Calculated properties

DFT (PBEsol) gives Rh4SrKB4 [P4/mmm, #123] a volume per atom of 16.6 Å3/atom.
r2SCAN+rVV10 predicts that Ca2HgN [P63/mmc] has a volume per atom of 21.2 Å3/atom.
r2SCAN meta-GGA predicts that NiYSi [Pnma, #62] has a volume per atom of 17.0 Å3/atom.
HSE06 hybrid DFT gives In3AsTe3 [Pmm2, #25] a volume per atom of 34.5 Å3/atom.
r2SCAN meta-GGA predicts that Li17Sr6Si7 [Fm-3m] has a volume per atom of 21.3 Å3/atom.
DFT (PBEsol) predicts that OsRuSi2 [Fm-3m, #225] has a volume per atom of 12.5 Å3/atom.
r2SCAN+rVV10 gives ZrIn2ZnS5 [P3m1, #156] a volume per atom of 23.9 Å3/atom.
r2SCAN+rVV10 predicts that PbAs3 [R-3m, #166] has a volume per atom of 25.7 Å3/atom.
r2SCAN meta-GGA predicts that Sn2OF2 [C2/m, #12] has a volume per atom of 18.9 Å3/atom. Measurements on it find a volume of 18.87 Å³/atom (diffraction).
r2SCAN+rVV10 predicts that GeBrF [Pnma, #62] has a volume per atom of 22.4 Å3/atom.
r2SCAN meta-GGA predicts that TiNa2N2 [C2/c, #15] has a volume per atom of 14.6 Å3/atom.
r2SCAN meta-GGA predicts that MnNaO4 [I41/a, #88] has a volume per atom of 12.9 Å3/atom.
r2SCAN+rVV10 predicts that ScCuO3 [P63/mmc, #194] has a volume per atom of 10.7 Å3/atom.
r2SCAN meta-GGA predicts that Ti3B2 [P4/mbm, #127] has a volume per atom of 11.8 Å3/atom.
DFT (PBEsol) predicts that Al2Li [I4/mmm, #139] has a volume per atom of 16.4 Å3/atom.
r2SCAN+rVV10 predicts that Ga2ZnSe4 [P21/m, #11] has a volume per atom of 23.3 Å3/atom.